We ran PET-MAD-S 1.6 (machine-learned potential) on ZnHgCdS$_3$ (space group Imm2) (+4.5% shear deformation between [001] and [100]) and found that its energy relative to the unstrained cell is 4.345 meV/atom and its shear stress is 1.296 GPa.

When TiSiSb$_2$O (space group Cm) is calculated with DFT (PBEsol), the density is 5.345 g/cm³, the mean distance to the nearest neighbour is 2.092 Å, the lattice constant a is 5.777 Å, the lattice constant b is 5.299 Å, the lattice constant c is 7.318 Å and the β of the conventional cell is 111.5 °.

When tetragonal Sm4NiCo2O10 (space group I4/mmm) is calculated with PBE+U, the energy of formation is -2.68 eV/atom.

We ran r2SCAN meta-GGA on YAl3N4 (space group P3m1) and found that its mean electron mass is 0.34 m_e.

When AlGaNP (space group R3m) (at 8 GPa) is calculated with DFT (PBE), the calculated band gap is 0.00 eV.

We ran DFT (PBE) on hexagonal manganese monotelluride (ferromagnetic (10$\bar{1}$0) planes stacked antiferromagnetically) and found that its density is 6.372 g/cm³ and its mean distance to the nearest neighbour is 2.869 Å. When MnTe (hexagonal, P63/mmc) is measured, the density is 6 g/cm³ (298 K).

We ran WC on a 2D form of gallium monotelluride (ΔL/L$_0$ = +6% along the in-plane direction orthogonal to a shortest lattice vector, other dimensions clamped) and found that its ionization energy is 5.22 eV.

When PbSi$_5$C$_6$ (space group P3m1) is calculated with DFT (PBE), the volume is 11.7 Å³/atom.

We ran mBJ on Sr2ZrTiO6 (space group Fm-3m) (+1% uniaxial strain along [111]) and found that its calculated smallest direct gap is 3.430 eV.

We ran DFT (PBEsol) on Al$_2$Co$_6$Mn$_3$Sb (space group P$\bar{3}$m1) (remark: doubtful: it includes the strain energy of another functional's geometry) and found that its energy of formation is -0.26 eV/atom.

We ran PET-OMat-S (machine-learned potential) on ZrHfN (space group Cmmm) (uniaxially strained by +2% along [010]) and found that its lowest optical phonon at the zone centre (negative if imaginary) is 76.47 cm⁻¹.

When zinc germanium dinitride (space group P2$_1$/c) is calculated with PET-MAD-S 1.6+D3(BJ) (machine-learned potential), the volume is 11.8 Å³/atom. Experimentally, ZnGeN2 (Pna21) has a volume of 11.40 Å³/atom (diffraction).

When SrVGe2O7 (space group Cmcm) is calculated with PBE+U, the energy of formation is -2.46 eV/atom.

We ran PBE0@PBE on Mo4SSe7 (space group Cm) (+1.6% biaxial strain in the (100) plane) and found that its calculated band gap is 1.78 eV.

We ran revPBE on V$_3$Ga$_3$N$_8$ (space group P$\bar{6}$) (+1.6% [11$\bar{2}$0] uniaxial strain, lateral dimensions fixed) (remark: doubtful: the gap is so narrow that the bands may be crossed or inverted) and found that its calculated band gap is 0.03 eV.

When a 2D form of Ga$_5$In$_3$Se$_8$ (+2% in-plane biaxial strain) is calculated with HSE06@PBE, the calculated band gap is 2.31 eV.

When MoWS$_4$ (space group P$\bar{6}$m2) is calculated with r2SCAN+rVV10, the bulk modulus is 59 GPa.

We ran rVV10 on In2B3N3As2 (space group R3m) (remark: doubtful) and found that its density of states within about 0.2 eV of the Fermi level is 0.172 states/eV per atom.

When Ta$_3$Nb (space group P4/mmm) (same cell size and shape as NbMo$_3$) is calculated with DFT (PBEsol), the mean distance to the nearest neighbour is 2.738 Å and the mean distance from the Ta site to its 8 nearest neighbours is 2.738 Å.

We ran PET-OMat-S (machine-learned potential) on Fe$_2$CeDySi$_2$ (space group P4mm) (under biaxial strain of -0.5% in the (001) plane) and found that its volume is 17.7 Å³/atom.

We ran r2SCAN+rVV10 on ZnCoO$_2$ (space group P1) (remark: doubtful: it includes the strain energy of another functional's geometry) and found that its energy of formation is -1.37 eV/atom.

When Zn$_5$C$_2$Te (space group P$\bar{6}$2m) (under biaxial strain of -3% in the (0001) plane) is calculated with BLYP+D3, the volume is 16.0 Å³/atom.

We ran BLYP on Zr$_3$Si$_3$N$_8$ (space group R$\bar{3}$m) and found that its calculated smallest direct gap is 1.629 eV.

When β-carborundum is calculated with r2SCAN meta-GGA, the mean electron mass is 0.29 m_e. Experimentally, it has an electron mass of 0.31 m_e (zincblende).